Compound; Symmetry; Case; experiment; Functional; Remark; Result
HfTaC₂; #123; -; -; PBEsol; -; "lowest ω_opt(Γ) (< 0 if imaginary) 163.5 cm⁻¹; basal-plane ρ_e-ph at room temperature 16.60 micro-ohm cm; phonon-limited resistivity along the c axis at room temperature 12.52 micro-ohm cm; λ_ep 0.553; average distance an electron travels between collisions at room temperature 6.998 nm"
aluminium nitride; -; +1% biaxial strain in the (0001) plane; unstrained AlN (P63mc): band gap = 6.0 eV (direct); HSE06@PBE; -; theoretical minimum direct band gap 5.326 eV
AlB2-type yttrium diboride; -; +1.5% biaxial strain in the (10-10) plane; -; r2SCAN; "doubtful; without LO-TO splitting"; highest Γ-point phonon frequency 618 cm⁻¹
hcp zinc metal; -; -; volume = 15.21 Å³/atom (diffraction); PET-OMAD-S (machine-learned potential); -; atomic volume 14.2 A^3/atom
TiNb₂B₆; #166; -; -; r2SCAN; doubtful: it includes the strain energy of another functional's geometry; energy of mixing ΔE_mix (reference states: TiB₂ and NbB₂, both in space group P6/mmm) -19.75 meV/atom
zinc-blende AlP; F-43m; -; smallest direct gap = 3.6 eV (cubic, 4.2 K, at Γ point); WC; -; theoretical minimum direct band gap 3.127 eV
anti-CdI2-type ditantalum carbide; -; -; volume = 13.77 Å³/atom (293 K, diffraction); PBEsol; -; atomic volume 13.6 A^3/atom
gallium mononitride; -; -2% uniaxial strain along [0001]; -; LDA; -; "energy relative to the unstrained structure 5.038 meV/atom; uniaxial stress (+ tensile, − compressive) -7.165 GPa"
TiMoCo₆; #187; -; -; PBEsol; -; intrinsic resistivity at 300 K 13.4 micro-ohm cm
AlB2-type ZrB2; P6/mmm; +0.8% uniaxial strain along [11-20]; unstrained ZrB2 (AlB2 type, P6/mmm): resistivity = 9.2 μΩ cm (293 K); r2SCAN; -; intrinsic resistivity at 300 K 5.3 micro-ohm cm
KTaS₃; #221; -; -; PBE; -; density of states within about 0.2 eV of the Fermi energy 0.365 states/eV per atom
rock-salt caesium fluoride; -; -; Poisson's ratio = 0.318 (Voigt-Reuss-Hill average of Haussühl's measured elastic constants), Debye temperature = 245 K; PBEsol; -; "ν (Hill average) 0.316; longitudinal sound speed in the polycrystalline material 2.920 km/s; shear sound speed (polycrystalline) 1.515 km/s; θ_D from the mean sound velocity 169.4 K"
SrGaSiH; #156; -; -; PBEsol on HSE06 bands+SOC; -; "in-plane (ab) hole mobility at room temperature 274.8 cm²/(V s); c-axis hole mobility at room temperature 205.0 cm²/(V s); ⟨μ_h⟩ in the strained plane (300 K) 274.8 cm²/(V s); hole mobility μ_⊥ at room temperature (perpendicular to the strain plane) 205.0 cm²/(V s)"
B1 hafnium(IV) carbide; -; at 8 GPa; HfC (Fm-3m) at ambient pressure: a = 4.64 Å (powder, X-ray diffraction), density = 12.6 g/cm³ (298 K); PBEsol; -; "a-axis length 4.560 Å; ρ 13.34 g/cm^3; average nearest-neighbor distance 2.280 Å; shortest C nearest-neighbour distance 2.280 Å; longest C bond length in the first coordination shell 2.280 Å; volumetric change -2.992 %"
t-zirconium(IV) oxide; -; +1% biaxial strain in the (001) plane; ZrO2 (tetragonal, P42/nmc): smallest direct gap = 5.87 eV (film, nanostructure, 5 nm layers in Al2O3 nanolaminate, Al2O3 absorption subtracted, optical transmission and reflection); rVV10; -; theoretical minimum direct band gap 3.907 eV
Cd₂ZnTe₃; #119; -; -; PBEsol; -; "a-axis length 4.481 Å; c 19.15 Å; ρ 5.815 g/cm^3; average nearest-neighbor distance 2.727 Å"
BeCu2S2; I4/mmm; -; -; r2SCAN; -; atomic volume 14.5 A^3/atom
ordered BaTe₀.₅S₀.₅; #123; -; -; r2SCAN+D3(BJ); -; atomic volume 38.3 A^3/atom
Ti₂NbCN₂; #156; -; -; PBEsol; -; "lowest ω_opt(Γ) (< 0 if imaginary) 160.2 cm⁻¹; basal-plane ρ_e-ph at room temperature 24.46 micro-ohm cm; phonon-limited resistivity along the c axis at room temperature 21.88 micro-ohm cm; λ_ep 0.749; average distance an electron travels between collisions at room temperature 3.692 nm"
wurtzite boron monophosphide; -; +2% biaxial strain in the (0001) plane; -; PBEsol; -; strain perpendicular to the (0001) plane -0.218 %
W₂IrPt; #25; -; -; PBEsol; -; "a-axis length 2.749 Å; lattice constant b 4.448 Å; c 4.861 Å; ρ 21.09 g/cm^3; average nearest-neighbor distance 2.728 Å"
hcp aluminium; #194; -; -; r2SCAN; -; density of states within about 0.4 eV of the Fermi energy 0.380 states/eV per atom
HfRhCoAl; P4mm; on the lattice of TiRhCoAl; -; PBEsol; -; "density of states within about 0.2 eV of the Fermi energy 0.527 states/eV per atom; ⟨v_F⟩ 3.516 10⁵ m/s; ħω_p (directional average) 3.939 eV; intraband plasma energy for polarisation parallel to the basal plane 4.186 eV; ⟨ρλ⟩ (orientational average) 13.04 10⁻¹⁶ Ω m²; bulk resistivity × MFP, basal plane 11.87 10⁻¹⁶ Ω m²"
ZrPtGe; F-43m; at 6 GPa; -; LDA; -; theoretical electronic band gap 1.32 eV
Ti2HfC3; I4/mmm; on the lattice of Ti2VC3; -; PBEsol; -; density of states within about 0.2 eV of the Fermi energy 0.124 states/eV per atom
copper scandium oxide; #166; -; CuScO2 (3-layer polytype, R-3m): optical gap = 3.88 eV (powder, UV-vis absorption spectra); PW91; -; theoretical minimum direct band gap 1.490 eV
ordered Hf₀.₂₅Zr₀.₇₅N; #221; -; -; PBEsol; -; enthalpy of formation -1.96 eV/atom
breithauptite (NiSb); P63/mmc; -; -; r2SCAN; -; "lowest ω_opt(Γ) (< 0 if imaginary) 130.1 cm⁻¹; basal-plane ρ_e-ph at room temperature 7.721 micro-ohm cm; phonon-limited resistivity along the c axis at room temperature 9.982 micro-ohm cm; λ_ep 0.277; average distance an electron travels between collisions at room temperature 12.86 nm"
germanium(IV) oxide; #141; -; GeO2 (rutile, P42/mnm): band gap = 4.6 eV (single crystal, spectroscopic ellipsometry); HSE06@PBE; -; theoretical minimum direct band gap 4.779 eV
Cu3Au-type PtCu₃; -; -; formation enthalpy = -43.2 kJ/mol; PBE; -; enthalpy of formation -0.13 eV/atom
ordered Ge₀.₅Si₀.₅C; #115; -1% biaxial strain in the (100) plane; -; PBE; -; "energy relative to the unstrained structure 3.569 meV/atom; average in-plane stress (tensile positive) -4.990 GPa"
CaNiH3; Pm-3m; -; -; AM05; doubtful: it includes the strain energy of another functional's geometry; enthalpy of formation -0.56 eV/atom